When Sn₂Na₃ClF₆ in R3̄c is calculated with r2SCAN+D4, the lattice parameter a is 5.701 Å and the c-axis length is 42.626 Å. When it is measured, a = 5.741, c = 43.503 Å (296 K, X-ray diffraction).

We ran RPBE on La3S4 in I-43d and found that its lattice parameter a is 8.832 Å. Measurements on La3S4 (I-43d) find a = 8.73 Å.

We ran PBE on kesterite Cu2ZnGeS4 in I-4 and found that its lattice parameter a is 5.360 Å and its c-axis length is 10.648 Å. As measured, it has a = 5.342, c = 10.51 Å (X-ray diffraction).

When AlSmO₃ perovskite is calculated with RPBE, the lattice parameter a is 5.418 Å, the unit-cell parameter b is 7.608 Å and the c-axis length is 5.356 Å. Measurements on AlSmO3 (Pnma) find a = 5.29, b = 7.474, c = 5.291 Å (diffraction, on the paper's own axes).

We ran revPBE on NaCl-type SmTe (4f states included as valence states) and found that its lattice parameter a is 6.583 Å. When SmTe (Fm-3m) is measured, a = 6.594 Å (cubic).

We ran revTPSS on NdVO4 in I41/amd and found that its lattice parameter a is 7.386 Å and its c-axis length is 6.430 Å. Experimentally, it has a = 7.331, c = 6.436 Å (zircon, powder XRD Rietveld).

When Sn₂P₂Se₆ in P2₁/c is calculated with revPBE+D3, the lattice parameter a is 6.726 Å, the unit-cell parameter b is 7.522 Å, the c-axis length is 11.455 Å and the lattice angle β is 124.41 degrees. When it is measured, a = 6.808, b = 7.682, c = 11.667 Å (single crystal, 293 K, single-crystal X-ray diffraction, on the paper's own axes).

We ran r2SCAN0 on CaC2-type LuC₂ and found that its lattice parameter a is 3.572 Å and its c-axis length is 6.013 Å. Experimentally, it has a = 3.563, c = 5.964 Å (CaC2 type, 297 K, neutron diffraction).

When monazite NdPO₄ is calculated with r2SCAN, the lattice parameter a is 6.412 Å, the unit-cell parameter b is 6.985 Å, the c-axis length is 8.151 Å and the lattice angle β is 126.19 degrees. In experiments on it, b = 6.95 Å (diffraction, on the paper's own axes).

We ran HSE06 on pyrite-type OsSe₂ and found that its lattice parameter a is 5.939 Å. As measured, OsSe2 (Pa-3) has a = 5.93 Å (C2 (pyrite type)).

We ran r2SCAN+D4 on CsCdAuS2 in Cmme and found that its lattice parameter a is 6.595 Å, its unit-cell parameter b is 14.033 Å and its c-axis length is 6.080 Å. In experiments on CsCdAuS2 (Cmme), a = 6.583, b = 14.055, c = 6.037 Å (diffraction, on the paper's own axes).

When NaAsS2 in P21/c is calculated with SCAN, the lattice parameter a is 5.811 Å, the unit-cell parameter b is 11.469 Å, the c-axis length is 5.575 Å and the lattice angle β is 90.35 degrees.

When RbInS2 in C2/c is calculated with MS2, the lattice parameter a is 11.164 Å, the unit-cell parameter b is 11.164 Å, the c-axis length is 15.645 Å and the lattice angle β is 100.29 degrees. When RbInS2 (C2/c) is measured, a = 11.065, b = 11.064, c = 15.58 Å (single crystal, 153 K, single-crystal X-ray diffraction, on the paper's own axes).

We ran PBE on Pb7O4(BO3)Br3 in C2/c (remark: it relaxed far from the starting structure) and found that its lattice parameter a is 16.920 Å, its unit-cell parameter b is 9.055 Å and its c-axis length is 22.032 Å.

When tetragonal BiOI is calculated with vdW-DF2, the lattice parameter a is 4.137 Å and the c-axis length is 9.755 Å. Measurements on it find a = 4.018, c = 9.168 Å (tetragonal).

We ran HSE06+D3 on Cu₃Ba₂O₄Cl₂ in I4/mmm and found that its lattice parameter a is 5.495 Å and its c-axis length is 13.351 Å. In experiments on it, a = 5.517, c = 13.808 Å (diffraction).